First-principles data

C4F4S3 in P-1 / rVV10 / computed energy band gap: 1.8 eV
Co₂Al₂Si in P3̄m1 / HSE06 hybrid DFT / computed energy band gap: 0.0 eV
RaSb₂O₆ in P3̄1m, biaxial ε∥ = +1.5%, (0001) plane / HSE06 hybrid DFT / computed energy band gap: 4.3 eV
InBrF in C2/m / B3LYP / computed energy band gap: 3.2 eV
Ga₂AlP₃ in Cm / HSE06@PBE / computed energy band gap: 2.2 eV
TaFe₄Hg in F4̄3m / HISS / computed energy band gap: 0.0 eV
Ba₃Ag₃AuIn₂ in Cm / MVS / computed energy band gap: 0.0 eV
MgCd₃Se₃Te in P3m1 / r2SCAN meta-GGA / computed energy band gap: 0.8 eV
lithium nitride in P6/mmm / GW (G0W0@PBE) / computed energy band gap: 1.7 eV [experiment: band gap 2.2 eV (300 K)]
Hf₂ZnO in Cmcm / HSE06 hybrid DFT / computed energy band gap: 0.0 eV
K₆Fe₂O₅ in Cm / PBEsol0 / computed energy band gap: 3.3 eV
HgZn₃S₃Te in R3m, (0001) biaxial strain, ε∥ = +1.6%, ε⊥ = 0 / HSE06 hybrid DFT / computed energy band gap: 0.0 eV
SrTiV₂O₈ in P3̄m1, (112̄0) biaxial strain, ε∥ = +3.6%, ε⊥ = 0 / HSE06 hybrid DFT / computed energy band gap: 3.7 eV
antimony oxychloride in P4/nmm, using the GdOCl cell parameters / DFT (PBEsol) / computed energy band gap: 1.5 eV
Sc₂Cr₂CSi₂ in C2/m, pressure: 16 GPa / PBEsol+DMFT / computed energy band gap: 0.0 eV
C₆H₆In₂I₂Se₄ in P1̄, pressure: 1 GPa / vdW-DF-cx / computed energy band gap: 2.4 eV
Rb2LaReN4 in I-4, at 1 GPa / HSE06 hybrid DFT / computed energy band gap: 2.9 eV
FeIr₂Ga₃ in P4/mmm, using the FeCo₂Ga₃ cell parameters / r2SCAN meta-GGA (remark: doubtful: it relaxed to a cell whose proportions differ from the given one's by over 8%) / computed energy band gap: 0.0 eV
Ni₃Ge in Fm3̄m / DFT-LDA / computed energy band gap: 0.0 eV
Mg₂CdZnO₄ in P3m1, biaxial ε∥ = -1.2%, (0001) plane / optPBE-vdW / computed energy band gap: 0.8 eV
FrCs₃H₄O₄ in P1, P1 ordered phase, 50% dissimilar pairs / PBEsol0 / computed energy band gap: 5.5 eV
AlGaS₃ in R3m / r2SCAN0 / computed energy band gap: 2.4 eV
Zr₂MnIr₂CuAl₂ in Fmm2, biaxial ε∥ = +2.25%, (100) plane / DFT (PBEsol) / computed energy band gap: 0.0 eV
ZnSnP₁₄ in Pnma, +1.5% axial strain in the [010] direction / r2SCAN0 / computed energy band gap: 2.8 eV [experiment: unstrained ZnSnP14 (Pnma): band gap 1.6 eV]